{"formula": "orthorhombic La2NiCu intermetallic", "sg": "Amm2, #38", "xc": "MACE-MPA-0 (machine-learned potential)", "Hill shear modulus [GPa]": 13.65, "Young's modulus E in the Hill approximation [GPa]": 37.19, "Poisson's ratio from the Hill-averaged bulk and shear moduli": 0.362, "polycrystalline longitudinal sound velocity [km/s]": 3.027, "transverse elastic wave velocity in the polycrystal [km/s]": 1.407, "θD from elastic constants [K]": 163.3}
{"formula": "cubic InPO4", "sg": "F-43m, #216", "xc": "SevenNet-0 (machine-learned potential)", "Hill shear modulus [GPa]": 13.46, "Young's modulus E in the Hill approximation [GPa]": 38.40, "elastic stiffness coefficient c11 [GPa]": 95.07, "elastic stiffness coefficient c12 [GPa]": 82.04, "elastic stiffness coefficient c44 [GPa]": 21.79, "Poisson's ratio from the Hill-averaged bulk and shear moduli": 0.426}
{"formula": "trigonal MgTlSbCl6", "sg": "P312, #149", "xc": "PET-OMat-S (machine-learned potential)", "Hill shear modulus [GPa]": 6.05, "Young's modulus E in the Hill approximation [GPa]": 16.15, "elastic stiffness coefficient c11 [GPa]": 32.24, "elastic stiffness coefficient c12 [GPa]": 18.53, "elastic stiffness coefficient c13 [GPa]": 11.03, "elastic stiffness coefficient c33 [GPa]": 15.55}
{"formula": "wurtzite CdSe", "sg": "P63mc", "lab value": "shear modulus = 15.3 GPa, Young's modulus = 50 GPa, C11 = 74.1 GPa, C12 = 45.2 GPa (single crystal, 298 K), C13 = 39.3 GPa (at room temperature, on a single crystal)", "xc": "GGA-PBEsol", "Hill shear modulus [GPa]": 14.79, "Young's modulus E in the Hill approximation [GPa]": 40.54, "elastic stiffness coefficient c11 [GPa]": 72.95, "elastic stiffness coefficient c12 [GPa]": 44.48, "elastic stiffness coefficient c13 [GPa]": 38.00}
{"formula": "SrZrN2", "sg": "R-3m", "xc": "GGA-PBEsol", "Hill shear modulus [GPa]": 117.2, "Young's modulus E in the Hill approximation [GPa]": 283.6, "elastic stiffness coefficient c11 [GPa]": 326.0, "elastic stiffness coefficient c12 [GPa]": 82.49, "elastic stiffness coefficient c13 [GPa]": 76.50, "elastic stiffness coefficient c33 [GPa]": 344.9}
{"formula": "tetragonal BaLa2Ga3 intermetallic", "sg": "P4/mmm, #123", "xc": "MACE-MPA-0 (machine-learned potential)", "Hill shear modulus [GPa]": 18.94, "Young's modulus E in the Hill approximation [GPa]": 48.54, "elastic stiffness coefficient c11 [GPa]": 51.24, "elastic stiffness coefficient c12 [GPa]": 32.35, "elastic stiffness coefficient c13 [GPa]": 28.15, "elastic stiffness coefficient c33 [GPa]": 53.05}
{"formula": "tetragonal In5As4Sb", "sg": "I-4m2, #119", "xc": "PET-OMAD-S+D3(BJ) (machine-learned potential)", "Hill shear modulus [GPa]": 23.98, "Young's modulus E in the Hill approximation [GPa]": 63.06, "elastic stiffness coefficient c11 [GPa]": 94.12, "elastic stiffness coefficient c12 [GPa]": 29.59, "elastic stiffness coefficient c13 [GPa]": 46.79, "elastic stiffness coefficient c33 [GPa]": 76.36}
{"formula": "monoclinic magnesium zinc oxide (MgZn4O5)", "sg": "C2/m, #12", "xc": "MACE-MPA-0 (machine-learned potential)", "Hill shear modulus [GPa]": 71.22, "Young's modulus E in the Hill approximation [GPa]": 188.0, "Poisson's ratio from the Hill-averaged bulk and shear moduli": 0.320, "polycrystalline longitudinal sound velocity [km/s]": 6.681, "transverse elastic wave velocity in the polycrystal [km/s]": 3.438, "θD from elastic constants [K]": 530.6}